| crystal | symmetry | case | functional | volume [Å³ per atom] | measured |
|---|---|---|---|---|---|
| TiTaV2Ge2 | P4mm | - | PET-OMat-S (machine-learned potential) | 15.3 | - |
| zeta-Ta₄C₃ | R-3m | - | HSE06 | 12.2 | - |
| HgAsP | I212121 | - | PET-OMAD-S (machine-learned potential) | 23.5 | - |
| Cd₂TeSSe₄ | C2/m | superlattice with 1/1 periodicity | PBEsol | 23.9 | - |
| BaSrC₄ | C2/m | superlattice with 2/2 periodicity | r2SCAN | 21.4 | - |
| hexagonal close-packed nickel | - | - | SOGGA | 10.3 | Ni (Fm-3m): volume = 10.94 Å³/atom (diffraction) |
| LaPtGe₂ | Cmcm | - | MACE-MPA-0 (machine-learned potential) | 21.6 | - |
| RuAl2 | Pnma | - | PBEsol | 13.8 | - |